First-principles data

When gold [No. 225] is calculated with DFT (PBEsol), the mean density of states in a window of roughly ±0.2 eV centred on E_F is 0.284 states/eV per atom, the Fermi velocity averaged over the Fermi surface is 13.36 10⁵ m/s, the G_VRH is 23.98 GPa, the Young's modulus (Voigt–Reuss–Hill average) is 68.81 GPa, the single-crystal elastic constant C11 is 193.4 GPa and the single-crystal elastic constant C12 is 166.6 GPa. When it is measured, the shear modulus is 28 GPa (fcc, 293 K), the Young's modulus is 79 GPa (fcc), the C11 is 190 GPa and the C12 is 164 GPa (single crystal, 298 K, adiabatic).